Computed values

crystal & space group & system & experiment & theory & volume [Å³/atom] \\
\hline
monoclinic GaBiSe$_2$ & No. 15 & - & - & DFT (PBEsol) & 25.3 \\
cotunnite-type stannous chloride & No. 62 & Pnma starting geometry & volume = 26.49 Å³/atom (diffraction) & rev-vdW-DF2 & 25.9 \\
trigonal Pb$_3$Hg$_5$S$_8$ & No. 156 & - & - & PET-OMat-S (machine-learned potential) & 30.2 \\
orthorhombic rhodium (Rh) & No. 63 & - & Rh (Fm-3m): volume = 13.75 Å³/atom (diffraction) & PET-OMat-S (machine-learned potential) & 14.2 \\
cubic AgBGe$_4$N$_4$ & No. 215 & - & - & r2SCAN meta-GGA & 30.4 \\
hexagonal MoRh$_3$Co$_2$ & No. 187 & - & - & DFT (PBEsol) & 13.0 \\
rock salt indium arsenide & No. 225 & - & InAs (F-43m): volume = 27.79 Å³/atom (diffraction) & PET-OMAD-S (machine-learned potential) & 22.6 \\
monoclinic La$_8$Pt$_2$Se$_2$TeS$_3$ & No. 12 & biaxially strained by -1.5% in the (100) plane & - & DFT (PBEsol) & 26.2 \\
hexagonal ScHfN & No. 187 & at 10 GPa & - & DFT (PBEsol) & 14.1 \\
BeCu2ZrS4 & I-42m & - & - & r2SCAN meta-GGA & 18.4 \\
trigonal Mo$_2$SnS$_3$Se$_3$ & No. 156 & - & - & rev-vdW-DF2 & 20.7 \\
HfW4Se10 & P-3m1 & - & - & rev-vdW-DF2 & 21.1 \\
tetragonal Pt$_8$Sn & No. 139 & - & - & DFT (PBEsol) & 15.5 \\
tetragonal Sr$_2$NiPt$_3$Si$_4$ & No. 115 & - & - & DFT (PBEsol) & 17.6 \\
orthorhombic Hf$_4$InGe & No. 65 & - & - & DFT (PBEsol) & 20.1 \\
trigonal CsInBiH & No. 156 & biaxially strained by +1% in the (0001) plane & - & DFT (PBEsol) & 32.4 \\
trigonal Cd$_5$ZnSSe$_5$ & No. 156 & - & - & r2SCAN meta-GGA & 27.3 \\
rhombohedral Mg$_2$NiGaO$_6$ & No. 146 & - & - & r2SCAN meta-GGA & 9.5 \\
η-AuSn4 & Ccce & +2.4% uniaxial strain along [100] & unstrained AuSn4 (Aea2): volume = 24.84 Å³/atom (diffraction) & SevenNet-l3i5 (machine-learned potential) & 26.5 \\
monoclinic C$_5$H$_5$ClIN & No. 11 & -2.25% uniaxial strain parallel to [001] & unstrained C5H5ClIN (P21/m): volume = 14.63 Å³/atom (295 K, diffraction) & r2SCAN+D4 & 14.0 \\
N & P42/mnm & - & - & vdW-DF-cx & 21.2 \\
orthorhombic CdPbAs$_2$ & No. 40 & - & - & WC & 29.4 \\
2H-copper aluminum oxide & - & - & volume = 9.99 Å³/atom (diffraction) & r2SCAN meta-GGA & 9.9 \\
rhombohedral PbHgS$_2$ & No. 166 & at 1.5 GPa & - & DFT (PBEsol) & 22.4 \\
tetragonal MgSn$_4$Te$_5$ & No. 87 & - & - & r2SCAN meta-GGA & 31.3 \\
orthorhombic TeSeO$_4$ & No. 46 & biaxially strained by -1.5% in the (100) plane & unstrained TeSeO4 (P1): volume = 15.14 Å³/atom (diffraction) & DFT (PBEsol) & 14.9 \\
HfRhIn5 & P4/mmm & at 1 GPa & - & r2SCAN meta-GGA & 21.4 \\
SnS3 & P4/nmm & - & - & DFT (PBEsol) & 20.4 \\
tetragonal LiYO$_2$ & No. 129 & - & LiYO2 (P21/c): volume = 12.87 Å³/atom (diffraction) & HSE06 hybrid DFT & 12.3 \\
orthorhombic SrCa$_3$Zr$_2$S$_4$Te$_4$ & No. 38 & - & - & DFT (PBEsol) & 27.4 \\
tetragonal hafnium titanate (HfTiO$_4$) & No. 119 & - & - & MACE-MPA-0 (machine-learned potential) & 13.0 \\
FeMnSb2O8 & Cmmm & - & - & DFT (PBEsol) & 11.0 \\